optB88-vdW predicts that InBN2 [R3m] (at 2.5 GPa) has a volume per atom of 11 Å^3/atom.
DFT-PBE gives Li2CuN [P3m1] a density of states within about 0.2 eV of the Fermi energy of 0.100 states/eV per atom.
PBE+U predicts that Pb2HfMnO6 [P4mm] has a cell length a of 5.636 angstrom and a lattice parameter c of 4.167 angstrom.
DFT-PBEsol gives Fe2OSe [Cmmm] a formation energy from the elements of -0.5 eV per atom.
DFT-PBE predicts that Mg3N2O8 [P21/c] (+2% uniaxial strain along [001]) has a cell length a of 4.677 angstrom, a b-axis length of 8.379 angstrom, a lattice parameter c of 8.764 angstrom, a mass density of 2.645 g/cm³, an avg. NN distance r_NN of 1.534 angstrom and a minimum first-shell distance around Mg of 1.999 angstrom.
PET-OMat-S (machine-learned potential) predicts that dicopper oxide [Pn-3m] (-1.5% biaxial strain in the (001) plane) (remark: without LO-TO splitting) has a highest optical phonon frequency at Γ of 633 cm^-1. When unstrained Cu2O (cuprite, Pn-3m) is measured, the highest zone-centre phonon is 605 cm⁻¹ (single crystal, infrared reflectance with Kramers-Kronig transformation).
DFT-PBE gives Co2GaAl [P4/mmm] a volume per atom of 12 Å^3/atom.
DFT-PBE predicts that BaMnSb2 [I4/mmm] (-0.5% biaxial strain in the (001) plane) has a cell length a of 4.437 angstrom, a lattice parameter c of 24.65 angstrom, a mass density of 5.965 g/cm³, an avg. NN distance r_NN of 3.044 angstrom, a minimum first-shell distance around Sb of 2.731 angstrom and a largest Sb–ligand distance in the first coordination shell of 3.137 angstrom. Experiment gives unstrained BaMnSb2 (I4/mmm) a = 4.53, c = 24.34 Å (diffraction).
DFT-PBEsol gives CoCu2Ni [Cm] a net magnetic moment μ of 0.5 μ_B/atom.
PET-MAD-S 1.6+D3(BJ) (machine-learned potential) predicts that Y2Sc3Al2N7 [R3m] has a lowest optical phonon frequency at Γ (imaginary shown as negative) of 90.16 cm^-1.
DFT-PBE gives AlCu [P63/mmc] a c-axis resistivity scaling figure of merit (ρ_0λ) of 6.914 10⁻¹⁶ Ω m².
HSE06@PBE gives In2AlSb3 [C2221] a calculated minimum direct energy gap of 0.779 eV.
PET-MAD-S 1.6 (machine-learned potential) gives beta-tungsten diphosphide (+3.6% shear strain between [010] and [001]) an E_strain of 7.511 meV atom⁻¹ and a stress in shear of 4.485 GPa.
DFT-r2SCAN predicts that wurtzite AlAs [P63mc] has a calculated minimum direct energy gap of 2.281 eV. In experiments on AlAs (zincblende, F-43m), the smallest direct gap is 3.14 eV (300 K, transmission).
PET-OMat-S (machine-learned potential) predicts that fluorite-type Al2Cu (remark: without LO-TO splitting) has a highest optical phonon frequency at Γ of 272 cm^-1.
DFT-PBEsol predicts that Y3CF5 [P-62m] (at 6 GPa) has a volume per atom of 13 Å^3/atom.
PBEsol+D3(BJ)-ATM predicts that WMoS2Se2 [P-6m2] has a formation energy from the elements of -0.9 eV per atom.
DFT-PBEsol gives W6Ag [Fmmm] (-1.6% biaxial strain in the (100) plane) a density of states within about 0.2 eV of the Fermi energy of 0.502 states/eV per atom and a half-trace of the in-plane stress tensor (compression negative) of -6.532 GPa.
DFT-PBEsol predicts that HfMoSi4 [F222] has a volume per atom of 14 Å^3/atom.
DFT-PBE predicts that YCrCo4 [Immm] has a maximum atom-resolved spin moment of 1.630 Bohr magnetons.
DFT-PBE predicts that Mg2ZrSnO6 [P4/mmm] has a lowest optical phonon frequency at Γ (imaginary shown as negative) of -248.8 cm^-1.
DFT-r2SCAN gives β-germanium monotelluride a volume per atom of 27 Å^3/atom. As measured, GeTe (Fm-3m) has a volume of 26.81 Å³/atom (diffraction).
DFT-r2SCAN predicts that Zr2N2S [P63/mmc] (+1.5% uniaxial strain along [1-100]) has a volume per atom of 15 Å^3/atom. Measurements on unstrained Zr2N2S (P63/mmc) find a volume of 14.47 Å³/atom (diffraction).
PBE+D3(BJ) gives HfPtS4 [P2/m] (-1% biaxial strain in the (100) plane) a lowest optical phonon frequency at Γ (imaginary shown as negative) of -83.08 cm^-1.
DFT-PBE predicts that a sheet of InGaSe2 (+1.6% uniaxial strain in its plane, at right angles to a shortest lattice vector, other dimensions held) (remark: without LO-TO splitting) has a highest optical phonon frequency at Γ of 257 cm^-1.
DFT (LDA) gives MgAl2CGe [P3m1] (-2.4% uniaxial strain along [0001]) a density of states within about 0.2 eV of the Fermi energy of 0.165 states/eV per atom, an E_strain of 2.521 meV atom⁻¹ and a tension-positive uniaxial stress of -2.478 GPa.
PBE+D3(BJ) predicts that Hf2ZrSSe5 [P3m1] (+1% biaxial strain in the (0001) plane) has a calculated minimum direct energy gap of 0.870 eV.
DFT-r2SCAN gives a nanosheet of cadmium(II) fluoride (+3.2% uniaxial strain along a shortest lattice vector, other dimensions held) a calculated bandgap of 4.5 eV.
PET-MAD-S 1.6 (machine-learned potential) predicts that Cs4SnWCl12 [P4/mmm] has a B_0 of 11 GPa.
PET-OMat-S (machine-learned potential) gives HgZn2PBi [P4mm] (remark: doubtful: it includes the strain energy of another functional's geometry) a formation energy from the elements of 0.1 eV per atom.
EAM (force field) predicts that AuAg3 [P63/mmc] has a total energy with respect to the R-3m structure of 18.46 meV atom⁻¹.
PBE+D3(BJ) predicts that HgGaS2 [P-6m2] (remark: without LO-TO splitting) has a highest optical phonon frequency at Γ of 277 cm^-1.